Computed values

Formula	Space group	System	Functional	Remark	Result	lab value
tetragonal SnSrO3	-	-	r²SCAN	-	median optical transition energy E_med 9.523 eV	-
SnGe3O8	C2/m	+2% uniaxial deformation along [100]	HSE06@PBE	-	calculated direct band gap 3.090 eV	-
Al3Au2IrHf3	P-62m	-	PET-OMat-S (machine-learned potential)	-	elastic constant C44 85.35 GPa; ν (Hill average) 0.303; aggregate compressional wave velocity V_P 4.284 km/s; transverse wave speed c_T in a polycrystalline solid 2.275 km/s; Debye characteristic temperature from elastic data 288.8 K	-
Heusler Co2FeGe	-	-	PBEsol+SOC	-	magnetization M 1.37 μB per atom	net moment 1.44 μB/atom
MnMgSe2	P-4m2	+2% (001) biaxial strain	PBEsol	-	strain along the (001) plane normal -3.141 %	-
Ca6SiGe5	C2	-	SevenNet-l3i5 (machine-learned potential)	-	mean atomic volume 24.9 Å^3/atom	-
ZnSnCd2O4	P2/m	16 GPa	PBEsol	-	reflectance R at λ = 589 nm 23.81 %; index of refraction n for 589 nm light 2.310; imaginary refractive index (589 nm) 1.083; index of refraction n for 193 nm light 1.859; imaginary refractive index (193 nm) 1.173	-
AsSe2	C2	-	LDA	-	CBM effective mass 0.85 m₀	-
Ca5SrSe6	C2/m	-	vdW-DF2	-	calculated E_gap 2.33 eV	-
ScNa2SbSe4	P2/m	-	PET-OMat-S (machine-learned potential)	without LO-TO splitting	highest optical phonon frequency at Γ 242 1/cm	-
SnPt4Sr	F-43m	-	BEEF-vdW	-	near-Fermi-level density of states (DOS, window half-width ≈ 0.2 eV) 0.588 states/eV per atom; elastic constant C11 165.4 GPa; elastic constant C12 97.70 GPa; elastic constant C44 -34.50 GPa	-
TiHfCl6	Fm-3m	-	SevenNet-l3i5 (machine-learned potential)	-	aggregate compressional wave velocity V_P 4.828 km/s; transverse wave speed c_T in a polycrystalline solid 2.601 km/s; Debye characteristic temperature from elastic data 277.7 K	-
ZrNi2Si2	I4/mmm	-2% biaxial strain in the (100) plane	PBEsol+DMFT	-	largest screened d-shell local moment in the paramagnetic phase 0.055 μB; largest equal-time local magnetic moment of any d shell 0.961 μB; mass enhancement factor 1.127	-
CaCoNiSn2	I-4m2	-	r²SCAN	-	bulk modulus 75 GPa	-
Cd3Ag4MgCa2	P-4m2	-	PBEsol	-	near-Fermi-level density of states (DOS, window half-width ≈ 0.2 eV) 0.426 states/eV per atom	-
SnSi3Bi4S4	P1	-	r2SCAN+D3(BJ)	doubtful: it includes the strain energy of another functional's geometry	formation energy -0.23 eV/atom	-
Ga3BN2P2	P3m1	-	HSE06	-	near-Fermi-level density of states (DOS, window half-width ≈ 0.2 eV) 0.030 states/eV per atom	-
YLuIn2Al4	P4/mmm	-	MACE-MPA-0 (machine-learned potential)	-	modulus of rigidity (Hill average) 42.34 GPa; VRH-averaged elastic modulus E 104.0 GPa; elastic constant C11 106.1 GPa; elastic constant C12 39.84 GPa; elastic constant C13 42.21 GPa; elastic constant C33 113.1 GPa	-
HgZn3Se2Te2	Amm2	at the lattice parameters of Cd3HgSe2Te2	r²SCAN	-	energy at which optical absorption first reaches 10 per micrometre 1.899 eV; reflectance R at λ = 589 nm 32.49 %; index of refraction n for 589 nm light 3.421; imaginary refractive index (589 nm) 0.850; index of refraction n for 193 nm light 1.898; imaginary refractive index (193 nm) 1.834	-
InGaNAs	Pmm2	-	LDA	-	near-Fermi-level density of states (DOS, window half-width ≈ 0.4 eV) 0.151 states/eV per atom	-
CuRh2ScB	P4/mmm	-	PBEsol	-	mean atomic volume 13.2 Å^3/atom	-
CdAg2SiS2Se2	C2	-1.6% (001) biaxial strain	PBEsol	-	energy at which optical absorption first reaches 10 per micrometre 2.263 eV; reflectance R at λ = 589 nm 27.67 %; index of refraction n for 589 nm light 3.171; imaginary refractive index (589 nm) 0.373; index of refraction n for 193 nm light 2.075; imaginary refractive index (193 nm) 1.816	-
AgAuLa2Mg4	Amm2	ordering with Amm2 symmetry, 44% of pairs unlike	HSE06	doubtful: it includes the strain energy of another functional's geometry	formation energy -0.41 eV/atom	-
Al6Fe6Cu3Mn	C2	-0.5% (010) biaxial strain	PBEsol	-	magnetization M 0.19 μB per atom	-